Calculated properties

HISS gives ZrPdSi in Pnma (at a pressure of 4 GPa) a calculated E_gap of 0.00 eV. r2SCAN gives PtAu5 in P-62m (uniaxially strained by -3% along [1-100], zero transverse strain) (remark: doubtful) an energy difference ΔE with respect to the unstrained lattice of 13.56 meV per atom. GW (G₀W₀@PBEsol) predicts that K2MgCl2I2 in I4/mmm has a calculated E_gap of 5.97 eV. HSE06 gives InGa3BP5 in R3m (-0.75% isotropic strain within the (11-20) plane) a cell volume per atom of 19.3 Å3/atom. AM05 predicts that Rb2O (rubidium monoxide) in Fm-3m (in the unit cell of K2O) has a bulk modulus B of 50 GPa. PBEsol gives TiGe2SiO8 in Cmmm a cell volume per atom of 9.2 Å3/atom. PBEsol predicts that FeCoAl2 in P4/mmm (ordered, space group P4/mmm, 67% unlike pairs) has a cell volume per atom of 11.4 Å3/atom. GFN1-xTB (tight binding) predicts that B5PAs3Sb in R3m has an orientationally averaged effective hole mass (harmonic average) of 0.206 m₀. Experimentally, GeSe (Pnma) at ambient pressure has a bulk modulus of 37.9 GPa. rev-vdW-DF2 predicts that alpha-germanium selenide (at a pressure of 2 GPa) has a bulk modulus B of 41 GPa. r2SCAN-L gives Li3NbO4 (lithium orthoniobate) in I-42m a heat of formation of -2.55 eV/atom. PBEsol predicts that RbReF6 in R-3m has a degree of spin polarisation around E_F of 100 % and a largest atomic spin magnetic moment of 1.526 μ_B. In the lab, unstrained TiO2 (anatase, I41/amd) shows a highest zone-centre phonon of 639 cm⁻¹ (powder, Raman). PBEsol predicts that anatase titanium dioxide (+1% isotropic strain within the (001) plane) (remark: without LO-TO splitting) has a highest optical phonon frequency at Γ of 598 cm⁻¹. LDA predicts that HgFeRh4Al2 in P4/mmm has a N(E) within ~0.2 eV of E_F of 0.320 states/eV per atom, a degree of spin polarisation around E_F of -33.97 % and a largest atomic spin magnetic moment of 3.115 μ_B. WC predicts that Cs3InF6 in Fm-3m has a cell volume per atom of 22.6 Å3/atom. HISS gives C8H18P2O4 in C2/m (remark: doubtful) an orientationally averaged effective hole mass (harmonic average) of 6.288 m₀. LDA (VWN) predicts that WNi7 in Fm-3m (under uniaxial strain of +2.4% in the [111] direction) (remark: doubtful) has a largest atomic spin magnetic moment of 0.000 μ_B.